crystal & space group & case & theory & result & measured \\
\hline
MgV2O4 & I41/a & element: Li & r2SCAN+U & average lithium insertion voltage 1.52 V & - \\
monoclinic LiCoPO4 & #9 & - & r2SCAN+U & magnetic moment per atom 0.0 Bohr magnetons per atom & LiCoPO4 (olivine, orthorhombic, Pnma): saturation moment per atom 0.5143 μB (along b, pulsed-field magnetization) \\